We ran DFT-HSE06 on Ti3Sn (Cmcm) (+2.25% shear strain between [100] and [010]) and found that its density of states within about 0.2 eV of the Fermi level is 0.604 states/eV per atom, its energy relative to the unstrained cell is 0.968 meV/atom and its shear stress is 0.778 GPa.
We ran r2SCAN+D3(BJ) on BiZnPTe (R-3m) (-0.5% biaxial strain in the (0001) plane) and found that its energy relative to the unstrained cell is 0.485 meV/atom and its mean in-plane stress, positive in tension is -0.573 GPa.
We ran PET-OMat-S (machine-learned potential) on Co1 Ni1 Se3 (Cmc2₁, orthorhombic) and found that its bulk modulus is 84 GPa.
When Cu1 Li7 (Cmmm, orthorhombic) (under +1.5% shear between [010] and [100]) is calculated with DFT-HSE06 (remark: doubtful: it relaxed to a cell whose proportions differ from the given one's by over 8%), the calculated band gap is 0.00 eV.
When MnAl (Pm-3m) is calculated with r2SCAN-L, the density of states within about 0.2 eV of the Fermi level is 0.997 states/eV per atom, the mean Fermi velocity is 2.699 10⁵ m/s, the spin polarisation near the Fermi level is -78.35 % and the largest spin moment on one atom is 1.992 μB. In the lab, MnAl (τ, P4/mmm) shows an ordered moment of 1.94 μB (for Mn).
When CoAu3Ni3 (Imm2) is calculated with PET-OMat-S (machine-learned potential), the volume is 14.0 Å³ per atom.
We ran DFT-r2SCAN on KClF6 (R-3m) and found that its calculated smallest direct gap is 3.401 eV.
When ordered Cd₀.₁₂₅Mg₀.₈₇₅S₀.₇₅Se₀.₂₅ (P3m1, trigonal) (+3% equibiaxial strain in (0001)) is calculated with DFT-PBEsol, the electron effective mass is 0.24 electron masses.
We ran PBEsol+SOC on Ba1 Mn2 Sn2 (I4/mmm, tetragonal) and found that its density of states within about 0.2 eV of the Fermi level is 0.408 states/eV per atom, its largest spin moment on one atom is 3.504 μB and its largest orbital moment on one atom, in size is 0.029 μB.
We ran DFT-PBEsol on HfCuSiAs (P4/nmm) (+2.25% shear strain between [001] and [100]) and found that its density of states within about 0.2 eV of the Fermi level is 0.177 states/eV per atom, its energy relative to the unstrained cell is 2.028 meV/atom and its shear stress is 1.889 GPa.
We ran LAK on C2 Mn1 Sc2 (C2/m, monoclinic) (remark: doubtful: it includes the strain energy of another functional's geometry) and found that its formation energy is -0.30 eV per atom.
We ran DFT-PBEsol on Mg3Y4Co2 (P2/m) and found that its lowest optical phonon at the zone centre (negative if imaginary) is 80.20 cm⁻¹.
When Hf1 O4 Si1 (Cmmm, orthorhombic) (-1.2% equibiaxial strain in (010)) is calculated with DFT-HSE06, the volume is 9.8 Å³ per atom. Measurements on unstrained Hf1 O4 Si1 (I41/amd) find a volume of 10.73 Å³/atom (diffraction).
We ran DFT-HSE06 on Au3 Cu2 (P3̄m1, trigonal) and found that its calculated band gap is 0.00 eV.
When Al1 O1 (P4₁2₁2, tetragonal) (at the lattice parameters of GaO) is calculated with DFT-PBEsol, the elastic constant C13 is 56.28 GPa, the elastic constant C33 is 179.8 GPa, the elastic constant C44 is 46.90 GPa, the Poisson's ratio (Hill average) is 0.286, the longitudinal speed of sound in a polycrystal is 7.801 km/s and the transverse speed of sound in a polycrystal is 4.268 km/s.
When Mo1 Nb1 Pt1 Ru1 (F4̄3m, cubic) is calculated with DFT-PBEsol, the volume is 15.3 Å³ per atom.
When C₁₂H₁₀Cl₂CdN₂O₄ (P1̄, triclinic) is calculated with HSE06+D3, the lattice constant a is 3.758 Å, the lattice constant b is 6.553 Å, the lattice constant c is 14.23 Å, the density is 2.074 g/cm³ and the mean distance to the nearest neighbour is 1.269 Å.
When Ba1 Mn2 N1 P1 (Cmcm, orthorhombic) is calculated with mBEEF (remark: not the ground state), the calculated band gap is 0.00 eV.
We ran BEEF-vdW on B2 Ir3 (Imma, orthorhombic) (-1% [001] uniaxial strain) and found that its density of states within about 0.2 eV of the Fermi level is 0.367 states/eV per atom.
We ran DFT-r2SCAN on Al4 Co2 Rh1 Ru1 (I4/mmm, tetragonal) (+0.75% equibiaxial strain in (001)) and found that its energy relative to the unstrained cell is 1.741 meV/atom and its mean in-plane stress, positive in tension is 3.027 GPa.
We ran DFT-PBEsol on Lu3AlTe6 (R-3) and found that its volume is 29.8 Å³ per atom.
When Eu1 Ni1 (Cmcm, orthorhombic) (at the lattice parameters of EuPd) is calculated with DFT-PBEsol (remark: doubtful: the average over energy may be far from the value at the Fermi level itself, and can even change the other way), the density of states within about 0.2 eV of the Fermi level is 4.335 states/eV per atom.
When YSbS (P4/nmm) is calculated with PET-OMAD-S (machine-learned potential), the elastic Debye temperature is 312.5 K.
When Ag2 Cu3 Rh1 (P3m1, trigonal) is calculated with DFT-PBEsol, the formation energy is 0.14 eV per atom.
We ran DFT-PBEsol on Co2 Ge1 Nb1 (Fm3̄m, cubic) and found that its density of states within about 0.2 eV of the Fermi level is 1.186 states/eV per atom, its mean Fermi velocity is 1.680 10⁵ m/s, its spin polarisation near the Fermi level is -63.67 % and its largest spin moment on one atom is 0.771 μB.
We ran DFT-r2SCAN on Ca2Ir2Al (Immm) (-0.75% uniaxial strain along [001]) and found that its longest distance from Ir to its first shell of neighbours is 2.608 Å and its mean transverse strain is 0.146 %.
When ordered Zn₀.₄Hg₀.₆S₀.₄Te₀.₆ (Imm2, orthorhombic) (at 6 gigapascals) is calculated with GAM, the volume is 24.2 Å³ per atom.
We ran vdW-DF-cx on PdIn (Pm-3m) (+3% biaxial strain in the (111) plane) (remark: doubtful) and found that its mean Fermi velocity is 9.645 10⁵ m/s and its energy relative to the unstrained cell is 17.89 meV/atom.
We ran DFT-r2SCAN on Fe8 Mn1 Ni3 (Pmmm, orthorhombic) and found that its density of states within about 0.4 eV of the Fermi level is 0.646 states/eV per atom, its spin polarisation near the Fermi level is -56.11 %, its shear modulus (Hill average) is 84.55 GPa, its Young's modulus (Hill average) is 218.9 GPa, its largest spin moment on one atom is 3.540 μB and its Poisson's ratio (Hill average) is 0.294.
We ran vdW-DF3-opt2 on IrRh4 (I4/m) and found that its density of states within about 0.2 eV of the Fermi level is 1.259 states/eV per atom.
When Mn3 Ta5 (P4/mmm, tetragonal) is calculated with DFT-PBEsol, the volume is 14.9 Å³ per atom.
We ran DFT-PBEsol on Cr1 Ga2 Ir2 Ni1 Ti2 (P4̄m2, tetragonal) (remark: without LO-TO splitting) and found that its highest zone-center phonon is 286 cm⁻¹.